Computed values

## VNaRb₂F₆ in Fm3̄m, No. 225
DFT-PBEsol results
length of lattice vector a: 8.436 Å
measured: a = 8.468 Å (diffraction)

## CoPdSb2 in P-3m1, (10-10) surface, 13.7 Å film
hybrid DFT (HSE06) results
vacuum work function: 4.72 eV

## ordered Hf₀.₇₅Ti₀.₂₅S₂ in R3̄m, No. 166
hybrid DFT (HSE06) results
remark: doubtful: it includes the strain energy of another functional's geometry
enthalpy of mixing ΔH_mix from the Fd3̄m end members TiS₂ and HfS₂: 6.384 meV per atom

## Cu₂MgBa(101̄0) surface in P6₃/mmc, No. 194, 7.8 Å thick film
HSE12 results
remark: doubtful: it includes the strain energy of another functional's geometry
surface energy γ: 0.83 J/m²

## Hf4TiC5 in I4/m, (100) surface, 14.4 Å film
SG4 results
vacuum work function: 3.57 eV

## Sr₂As(100) surface in I4/mmm, No. 139, 7.1 Å thick film
BEEF-vdW results
remark: doubtful: it includes the strain energy of another functional's geometry
surface energy γ: 0.49 J/m²

## ZnSrC₂N₄ in P2₁/m, No. 11, Ge atom occupying a C lattice site (site 1 of 2), on 1 of 8 sublattice sites
DFT-PBEsol results
ΔE_sub: 3.00 eV

## Cu₄Pd₅W(110) surface in P4/mmm, No. 123, 3.9 Å thick film
EAM (force field) results
surface energy γ: 1.73 J/m²

## Ta2TiNb3W8Cr2 in Pm
PET-OMat-S (machine-learned potential) results
volume per atom: 16.2 Å³/atom

## hexagonal LaBr3 in P63/m, (0001) surface, 11.1 Å film
r²SCAN+D4 results
E_vac − E_VBM: 6.79 eV

## HfCa₂O₄(100) surface in Pbam, No. 55, 8.5 Å thick film
DFT (LDA) results
remark: doubtful: it includes the strain energy of another functional's geometry
surface energy γ: 1.60 J/m²

## GaIn₂Sb₃(001) surface in C2/m, No. 12, 16.8 Å thick film
PET-OMAD-S (machine-learned potential) results
surface energy γ: 0.25 J/m²